AM05 predicts that tetragonal YFeTl₅ (I4/mmm) has a computed bandgap energy of 0.0 eV.

r2SCAN gives tetragonal Ta₃PdNi₂ (P4/mmm) a computed bandgap energy of 0.0 eV.

B3PW91 gives monoclinic C₂H₁₂In₂N₂ (P2₁/c) a computed bandgap energy of 5.6 eV.

HSE06 gives monoclinic PbMgSn₂SeS₃ (Cm) a computed bandgap energy of 0.8 eV.

OFR2 gives epsilon-Ti₂N (-4.5% uniaxial strain along [001]) a computed bandgap energy of 0.0 eV.

HISS gives rhombohedral LuNi₄Ga₂Al (R-3m) a computed bandgap energy of 0.0 eV.

PBE0-1/3 gives litharge (PbO) a computed bandgap energy of 3.0 eV. As measured, PbO (P4/nmm) has a band gap of 1.9 eV (tetragonal, indirect).

PBEsol gives Fe2CoPt2Ni3 (Pmmm) a computed bandgap energy of 0.0 eV.

vdW-DF-C09 gives monoclinic Y₆AsBi₃Sb₂ (C2) a computed bandgap energy of 0.0 eV.

LDA gives orthorhombic Sc₃InAl₂N₆ (Amm2) a computed bandgap energy of 0.6 eV.

r2SCAN gives ZnIn3AsTe4 (P1) (P1 order with 50% unlike pairs) a computed bandgap energy of 1.1 eV.

HSE06 predicts that La4Ru4AlGa (C2) (-2.4% biaxial strain in the (100) plane) has a computed bandgap energy of 0.0 eV.

r²SCAN+D4 gives orthorhombic BiSCl (Pnma) (on the lattice of BiSBr) a computed bandgap energy of 2.2 eV. As measured, unstrained BiSCl (SbSI type, Pnma) has a band gap of 1.89 eV.

HISS predicts that cubic Ca₆Y₂O (Fm-3m) has a computed bandgap energy of 0.0 eV.

DD-RSH-CAM predicts that C46H54Si2 (P-1) (at 2 GPa) has a computed bandgap energy of 2.2 eV.

HSE06 predicts that trigonal Pb₂SnSe₃ (P-3m1) has a computed bandgap energy of 0.5 eV. As measured, Pb2SnSe3 (alloy, Fm-3m) has a band gap of 0.1 eV (film, doped, 2 K, infrared Landau-level magneto-spectroscopy).

HSE06 gives In2TiF6 (P-3m1) (+0.8% uniaxial strain along [1-100]) a computed bandgap energy of 4.0 eV.

HSE03 predicts that orthorhombic Fe₈Au (Immm) (no spin) has a computed bandgap energy of 0.0 eV.

LDA (VWN) predicts that monoclinic Ni₃Ag₂Al (C2/m) has a computed bandgap energy of 0.0 eV.

HSE03 gives orthorhombic Rh₆PdPt (Cmmm) a computed bandgap energy of 0.0 eV.

r2SCAN predicts that rhombohedral H₆VO₃F₃ (R3m) has a computed bandgap energy of 1.2 eV.

PBEsol gives tetragonal CoSnF₆ (I4/m) (no spin) a computed bandgap energy of 0.0 eV.

HISS predicts that cubic Ca₆Bi₂O (Fm-3m) has a computed bandgap energy of 0.0 eV.

HSE06 predicts that cubic Co₃Si (Fm-3m) (on the lattice of Ru3Si) has a computed bandgap energy of 0.0 eV. Experimentally, unstrained Co3Si (phase not stated) has a band gap of 0 eV (metallic, no gap).

LDA (VWN) gives tetragonal Sc₅IrIn₄ (P4/mmm) (+0.5% biaxial strain in the (001) plane) a computed bandgap energy of 0.0 eV.

HSE06 gives trigonal Sr₂SH₂ (P-3m1) (+6.75% shear strain between [1-100] and [0001]) a computed bandgap energy of 2.8 eV.

LDA gives rhombohedral ordered Bi₂S₀.₅Se₀.₅Te₂ (R3m) a computed bandgap energy of 0.2 eV.

vdW-DF-C09 predicts that monoclinic Na₂AgTl₃S₆ (C2/m) has a computed bandgap energy of 0.3 eV.

TPSSh predicts that BaF2 (P63/mmc) (at 8 GPa) has a computed bandgap energy of 7.1 eV. Measurements on BaF2 (Fm-3m) at ambient pressure find a band gap of 10.5 eV.

r2SCAN gives triclinic BeAu₂SiTeSe₃ (P1) a computed bandgap energy of 1.3 eV.

HSE06@PBE gives monoclinic ordered Mg₀.₁₂₅Zn₀.₈₇₅O (Cm) (+0.8% biaxial strain in the (100) plane) a computed bandgap energy of 2.8 eV.

HSE06 gives trigonal PbMn₂Cl₆ (P-31m) a computed bandgap energy of 4.1 eV.